Calculated properties

Crystal & Symmetry & System & Method & Remark & Result & experiment \\
\hline
FeCo2Si & Fm-3m & +1% biaxial strain in the (001) plane & GGA-PBE & - & net magnetic moment 1.36 μB/atom & unstrained FeCo2Si (Heusler L2_1, Fm-3m): saturation moment per atom = 1.5 μB (low temperature magnetometry) \\
wurtzite AlSb & P63mc & - & WC & - & computed band gap 0.95 eV & AlSb (cubic, F-43m): band gap = 1.62 eV (298 K) \\
Ga2ScBN4 & Pm, monoclinic & - & GGA-PBEsol & - & mean distance from the Sc site to its 4 nearest neighbours 2.042 Å & - \\
WMnB8 & P2/m & - & MS2 & doubtful: it includes the strain energy of another functional's geometry & formation energy -0.11 eV/atom & - \\
Ti5NiBSi2 & Amm2, orthorhombic & (001) plane strained biaxially by +1% & WC & - & volume 13.7 Å³/atom & - \\
rutile GeO2 & - & - & SevenNet-l3i5 (machine-learned potential) & - & formation energy -1.61 eV/atom & formation enthalpy = -580.1 kJ/mol (298.15 K) \\
NiPt & Pm-3m, cubic & - & GGA-PBEsol & - & formation energy -0.01 eV/atom & NiPt (P4/mmm): formation enthalpy = -19 kJ/mol (298 K, calorimetry) \\
GaAl2As3 & Cmcm, orthorhombic & at 8 GPa & GGA-PBE & - & longest distance from Ga to its first shell of neighbours 2.467 Å; change in volume -10.54 % & - \\